DFT results

HSE06 run on Hf4CuC2S (P-6m2, No. 187) finished: volume = 15.3 Å³ per atom
PBEsol run on Ba2MnTeO6 (Fm-3m, No. 225), +0.75% biaxial strain in the (001) plane (remark: not the ground state) finished: volume = 13.7 Å³ per atom; vs lab value: unstrained Ba2MnTeO6 (Fm-3m): volume 13.84 Å³/atom (100 K, diffraction)
rVV10 run on NbCdI4 (C2/m, No. 12) finished: volume = 34.7 Å³ per atom
r2SCAN run on Mg2SiGeSb4 (I-4, No. 82) finished: volume = 30.8 Å³ per atom
LDA run on InVO4 (Cmcm), -0.8% uniaxial strain along [100] finished: volume = 13.2 Å³ per atom; vs lab value: unstrained InVO4 (Cmcm): volume 13.53 Å³/atom (diffraction)
LDA run on CsK2AsO4 (I-42m, No. 121), at 10 GPa finished: volume = 15.9 Å³ per atom
PBEsol run on TlTaF6 (R-3m, No. 166) finished: volume = 17.1 Å³ per atom
SevenNet-0 (machine-learned potential) run on PdCuAl2 (Fm-3m, No. 225) finished: volume = 14.0 Å³ per atom
HSE06 run on Sr2CdPSb (Cmc21, No. 36) finished: volume = 30.4 Å³ per atom
PBEsol run on ordered InAs0.8Sb0.2 (I-4m2, No. 119) finished: volume = 29.5 Å³ per atom
HISS run on Ta2VB4 (Immm, No. 71) finished: volume = 9.6 Å³ per atom
PET-OMAD-S (machine-learned potential) run on AgCd2AlSe4 (I-42m, No. 121) finished: volume = 26.1 Å³ per atom